Calculated properties

Experimentally, Ag (Fm-3m) has a volume of 17.06 Å³/atom (diffraction). MACE-MPA-0 (machine-learned potential) predicts that Ag (R-3m) has a mean atomic volume of 18.0 Å³ per atom. PET-MAD-S 1.6 (machine-learned potential) gives monoclinic VTiGeSi3 (C2) a mean atomic volume of 13.6 Å³ per atom. PBE gives tetragonal Ge5S2SeTe2 (I4mm) a mean atomic volume of 24.4 Å³ per atom. Measurements on Li6NBr3 (Fm-3m) find a volume of 17.59 Å³/atom (diffraction). LDA predicts that Li6NBr3 (I4/m) (started as Cm) has a mean atomic volume of 16.2 Å³ per atom. rSCAN gives tetragonal In2GaAs3 (I-4m2) a mean atomic volume of 26.5 Å³ per atom. EAM (force field) gives orthorhombic TiCuAl2 (Imm2) (remark: doubtful: it relaxed to a cell whose proportions differ from the given one's by over 8%) a mean atomic volume of 16.0 Å³ per atom. PET-MAD-S 1.6+D3(BJ) (machine-learned potential) predicts that trigonal ordered SnS1.5Se0.5 (P3m1) has a mean atomic volume of 23.8 Å³ per atom. PBEsol gives rhombohedral MnCoSn2O6 (R3) a mean atomic volume of 11.5 Å³ per atom. SevenNet-l3i5 (machine-learned potential) gives monoclinic FeCdSb2S2 (Pm) a mean atomic volume of 21.0 Å³ per atom. MACE-MPA-0 (machine-learned potential) gives tetragonal Pb2SnTiO6 (P4/mmm) a mean atomic volume of 13.2 Å³ per atom. Measurements on unstrained ReO3 (Pm-3m) find a volume of 13.02 Å³/atom (diffraction). PBEsol gives cubic ReO3 (+1.5% biaxial strain in the (110) plane) a mean atomic volume of 13.6 Å³ per atom. PBE gives orthorhombic ordered Sn0.75Si0.25O2 (Cmmm) a mean atomic volume of 11.3 Å³ per atom. PBE+D3(BJ) predicts that monoclinic WCl2Br2 (Cm) (at 3 GPa) has a mean atomic volume of 22.7 Å³ per atom. PBE predicts that La2CaSnO6 (R-3) has a mean atomic volume of 15.0 Å³ per atom. PBEsol predicts that Cs2AgYCl6 (Fm-3m) has a mean atomic volume of 29.5 Å³ per atom. SevenNet-l3i5 (machine-learned potential) predicts that tetragonal Sr2PbTiO6 (P4mm) has a mean atomic volume of 15.1 Å³ per atom. PBE gives HfTaNb2N4 (P-6m2) (P-6m2 order with 20% unlike pairs) a mean atomic volume of 11.0 Å³ per atom. PBEsol predicts that GeSi2O6 (C222) (at 8 GPa) has a mean atomic volume of 13.7 Å³ per atom. rSCAN predicts that TaP (I41md) (-1.6% uniaxial strain along [100]) has a mean atomic volume of 15.6 Å³ per atom. PBE predicts that PbCaTi2O6 (P4/mmm) has a mean atomic volume of 12.1 Å³ per atom. PBEsol gives trigonal Cd4SSe2Te (P3m1) (P3m1 order with 40% unlike pairs) a mean atomic volume of 28.8 Å³ per atom. PBE gives monoclinic CSi7 (Pm) a mean atomic volume of 17.6 Å³ per atom. PBE+D3(BJ) predicts that trigonal ReSeTe (P-3m1) has a mean atomic volume of 21.3 Å³ per atom. rVV10 predicts that monoclinic Sn5Cd3O8 (Cm) (+1.2% biaxial strain in the (001) plane) has a mean atomic volume of 18.4 Å³ per atom. PBEsol gives rhombohedral ordered Mg0.75Zn0.25O (R-3m) (-0.5% uniaxial strain along [0001]) a mean atomic volume of 9.5 Å³ per atom. PBE predicts that orthorhombic ordered Cd0.25Zn0.75 (Pmm2) (-0.8% uniaxial strain along [010]) has a mean atomic volume of 17.2 Å³ per atom. PBE predicts that tetragonal NbRu2Co (P4/mmm) has a mean atomic volume of 13.9 Å³ per atom. PBEsol predicts that Sn2CGe (Pmn21) has a mean atomic volume of 21.4 Å³ per atom. PET-OMAD-S (machine-learned potential) predicts that trigonal Sn2SbAuTe5 (P3m1) has a mean atomic volume of 28.7 Å³ per atom. PBE predicts that Nb4AsP3 (Fdd2) has a mean atomic volume of 16.5 Å³ per atom. As measured, LiFePO4 (Pnma) has a volume of 10.41 Å³/atom (diffraction). PBE+U predicts that alpha-LiFePO4 has a mean atomic volume of 10.8 Å³ per atom. PBE gives RuPbGeTaO6 (F-43m) a mean atomic volume of 12.7 Å³ per atom.